hybrid DFT (HSE06) gives beta-YSF a ΔE_f of -3.2 eV per atom.
DFT (PBE) predicts that K3LiSiO4 (No. 5) has a ΔE_f of -2.1 eV per atom.
hybrid DFT (HSE06) gives RbLu2NbO6 (No. 12) an average volume per atom of 14 Å3/atom.
DFT (r2SCAN) gives KRh2Sb2 (No. 139) a net magnetic moment μ of 0.0 μB per atom.
DFT (r2SCAN) predicts that NaNb2O4 (No. 25) (remark: the magnetic order is undecided) has a highest magnetic moment on any atom of 0.10 Bohr magnetons, a μ_0M_s of 0.04 T, an abs((N_↑ − N_↓)/(N_↑ + N_↓)) at E_F of 37 % and an E(lowest non-FM order) − E(FM) of 0.0 meV per magnetic atom.
r2SCANh gives LiCoPO4 (Cmcm) a ΔE_f of -2.3 eV per atom.
In the lab, BaLaCuTe3 (Pnma) shows a volume of 32.60 Å³/atom (diffraction). r2SCAN+rVV10 gives BaLaCuTe3 (No. 63) an average volume per atom of 33 Å3/atom.
r2SCAN+U predicts that VMo3O6 (R3) has a calculated lowest direct bandgap of 1.43 eV.
hybrid DFT (HSE06) predicts that BaGe2P2 (No. 105) has a calculated lowest direct bandgap of 1.35 eV.
r2SCAN+U gives TlFe2O4 (No. 227) a ρ of 7.13 g cm⁻³, an energy relative to competing phases of 134 meV per atom and a N(E_F) of 0.27 per eV per atom.
DFT (r2SCAN) gives Ti2Ru4SiB (No. 123) an average volume per atom of 13 Å3/atom.
As measured, TlCuS2 (I-42d) has a volume of 21.87 Å³/atom (diffraction). DFT (r2SCAN) predicts that chalcopyrite TlCuS2 (I-42d) has an average volume per atom of 22 Å3/atom.
r2SCAN+U predicts that orthorhombic BiFeO3 has a ΔE_f of -1.5 eV per atom.
r2SCAN+U predicts that zircon-type YVO4 has a net magnetic moment μ of 0.0 μB per atom.
hybrid DFT (HSE06) gives PbHgF3 (P-3m1) a calculated energy gap of 3.5 eV.
DFT (r2SCAN) predicts that LiIn2SbTe2 (No. 119) has a ρ of 5.01 g cm⁻³, an energy relative to competing phases of 9 meV per atom and a cohesive energy E_c of 2.84 eV per atom.
Experiment gives GaAs (F-43m) a formation enthalpy of -71 kJ/mol (298 K) and a cohesive energy of 156 kcal/mol, or 3.38 eV per atom. the RPA on formation and cohesion (on PBE's orbitals) gives 2H-GaAs a formation energy in the random phase approximation of -0.41 eV per atom and a cohesive energy in the random-phase approximation of 3.16 eV per atom.
r2SCAN+D4 gives WTeO6 (R-3) a net magnetic moment μ of 0.0 μB per atom.
r2SCAN+U+rVV10 gives CsCr2Cl4F3 (No. 141) a calculated energy gap of 2.4 eV.
r2SCAN+rVV10 predicts that BiAuS2 (No. 166) has a ΔE_f of -0.1 eV per atom.
DFT (PBE) gives Mg3Au2Ga4 (No. 139) a ΔE_f of -0.3 eV per atom.
hybrid DFT (HSE06) gives Rb2TlSbCl6 (No. 225) a calculated energy gap of 2.0 eV.
DFT (PBE) predicts that CsMnMoCl6 (F-43m) has a highest magnetic moment on any atom of 4.31 Bohr magnetons, a μ_0M_s of 0.00 T and an E(lowest non-FM order) − E(FM) of -24 meV per magnetic atom.
a test of r2SCAN's magnetic order (no splitting calculated) gives Na2Cu(OH)4 (No. 14) a HSE06-calculated average altermagnetic (AM) splitting of opposite-spin bands of 0.000 eV.